Computed values

Compound & Space group & Case & Theory & Remark & Result & measured \\
\hline
W$_2$TiSe$_4$Te$_2$ & P3m1 & cell parameters taken from W$_2$CrSe$_4$Te$_2$ & r2SCAN+rVV10 & - & computed band gap 0.00 eV & - \\
Cs$_2$SrMnI$_4$Br$_2$ & I4/mmm & - & DFT (PBEsol) & doubtful: the cell and its end members may not have kept one structure & energy of mixing from Cs2SrMnBr6 and Cs2SrMnI6 in the Fm-3m structure 1.448 meV/atom & - \\
Zr3RhIn3Ge2 & P-62m & - & DFT (PBEsol) & without LO-TO splitting & highest zone-center phonon frequency 248 cm⁻¹ & - \\
In3Al4P6As & R3m & - & r2SCAN meta-GGA & - & mean electron effective mass 0.37 electron masses & - \\
Li$_7$TaO$_6$ & R3 & -2.4% biaxial strain parallel to (0001) & r2SCAN+rVV10+SOC & - & energy relative to the unstrained cell 6.686 meV/atom; mean in-plane stress, positive in tension -5.109 GPa & - \\
CdGa$_4$P$_4$Se & R3m & under uniaxial strain of +1% in the [0001] direction & GW (G₀W₀@PBE) & - & computed band gap 1.99 eV & - \\
Ir$_3$PtSn$_8$ & Pm$\bar{3}$m & - & MS1 & - & formation energy -0.42 eV per atom & - \\
Li4IClBr2 & I-4 & - & r2SCAN meta-GGA & - & mean electron effective mass 0.45 electron masses & - \\
RbKMg2As2 & P4mm & - & PET-OMat-S (machine-learned potential) & - & shear modulus (Hill average) 16.02 GPa; Young's modulus (Hill average) 39.12 GPa; elastic constant C11 59.34 GPa; elastic constant C12 9.11 GPa; elastic constant C13 13.19 GPa; elastic constant C33 29.59 GPa & - \\
ordered In$_{0.75}$Al$_{0.25}$Sb & R3m & - & HISS & - & computed smallest direct gap 1.123 eV & - \\
AlYPd$_2$ & P4/mmm & - & r2SCAN meta-GGA & - & density 7.798 g/cm³; mean distance to the nearest neighbour 2.753 Å; lattice constant a 3.155 Å; lattice constant c 7.030 Å; mean distance from the Al site to its 8 nearest neighbours 2.654 Å & - \\
hexagonal Mg$_3$BN$_3$ & - & - & DFT (PBEsol) & - & volume 12.4 Å³ per atom & volume = 12.46 Å³/atom (diffraction) \\